Simulation summary

* cysteine [P2_12_12_1, No. 19]: r²SCAN+D3(BJ) calculated band gap E_g 5.14 eV; vs lab value: optical gap 4.62 eV (powder, UV transmission in KBr pellet)
* Cu3W [I4/mmm, No. 139]: EAM (force field) mean atomic volume 13.3 A^3/atom
* C5FeSe5 [C2/c, No. 15]: hybrid DFT (HSE06) calculated band gap E_g 2.26 eV
* C3H20N4S10 [Fmm2, No. 42]: SevenNet-l3i5+D3(BJ) (machine-learned potential) mean atomic volume 12.8 A^3/atom